crystal & space group & case & experiment & theory & remark & calculated band gap [eV] \\
\hline
(010) orthorhombic Ta$_{2}$O$_{5}$ surface & Pmmn & t$_{film}$ = 6.6 Å & bulk Ta2O5 (Amm2): band gap = 4.0 eV (powder, diffuse reflectance) & GGA-PBEsol & - & 1.6 \\
tetragonal HfTeF$_{2}$ & P4/mmm & - & - & GGA-PBE & doubtful: the gap is so narrow that the bands may be crossed or inverted & 0.1 \\
HfO2 & P42/nmc & (100) surface, 7.1 Å film & bulk HfO2 (phase not stated): band gap = 5.8 eV (approximate) & rev-vdW-DF2 & - & 3.8 \\
Cd4Mg4Se3Te5 & Pm & - & - & HSE06@PBE & - & 1.9 \\
tetragonal NaLaZr$_{2}$O$_{6}$ & I$\bar{4}$2m & - & - & HSE06@PBE & - & 5.7 \\
tetragonal Ca$_{2}$CuO$_{2}$Br$_{2}$ & I4/mmm & two-dimensional (2D) nanosheet, number of layers: 2 & - & PBE+D3(BJ) & - & 0.0 \\
trigonal Hg$_{3}$Mg$_{3}$Se$_{5}$S & P31m & - & - & HSE06@PBE & - & 1.2 \\
rhombohedral Ca$_{2}$PI & R$\bar{3}$m & - & - & r²SCAN & - & 2.0 \\
(100) monoclinic CoPtGeSi surface & P2$_{1}$ & t$_{film}$ = 9.6 Å & - & MS2 & - & 0.0 \\
(11$\bar{2}$0) hexagonal CdS surface & - & t$_{film}$ = 6.2 Å & bulk CdS (P63mc): band gap = 2.4 eV (bulk) & HSE06@PBE & - & 2.9 \\
orthorhombic HfScB$_{4}$ & Immm & - & - & GGA-PBEsol & - & 0.0 \\
(001) orthorhombic WMo$_{2}$ surface & Fmmm & t$_{film}$ = 19.9 Å & - & r²SCAN & - & 0.0 \\